DFT (PBEsol) run on HgGaAlTe₄ (I4̄) (remark: doubtful) finished: average electronic part of the relative permittivity = 10.79, zero-frequency electronic refractive index (directional average) = 3.285
DFT (PBEsol) run on NiWO4 (P2/c), +3% biaxial strain in the (100) plane (remark: not the ground state) finished: max. atomic spin moment ms = 1.540 μB, E_strain = 16.38 meV atom⁻¹, half-trace of the in-plane stress tensor (compression negative) = 8.368 GPa; vs experiment: unstrained NiWO4 (P2/c): ordered moment = 2.25 μB (single crystal, for Ni, single-crystal neutron diffraction)
r2SCAN meta-GGA run on TaNb2S2Se4 (P3m1) finished: electronic DOS in a window of about ±0.2 eV centered on the Fermi energy = 0.609 states/eV per atom
r2SCAN meta-GGA run on Sc₂ZrIn (P4/mmm), -2% biaxial strain in the (001) plane (remark: doubtful) finished: E_strain = 4.422 meV atom⁻¹
LAK run on GaInAsN (P3m1) (remark: doubtful: it includes the strain energy of another functional's geometry) finished: enthalpy of formation = 0.0 eV atom⁻¹
DFT (PBEsol) run on Ba₆Na₂CdIn₃ (Immm) finished: average distance between Na and its 8 nearest neighbours = 3.727 Å
DFT (PBEsol) run on Ba2MgAl2O6 (R-3m) finished: conduction-band effective mass = 0.37 m₀
LAK run on C15 TaCr₂, +2% uniaxial strain along [111], other dimensions held finished: electronic DOS in a window of about ±0.2 eV centered on the Fermi energy = 0.797 states/eV per atom, E_strain = 6.443 meV atom⁻¹, uniaxial normal stress (compression negative) = 7.169 GPa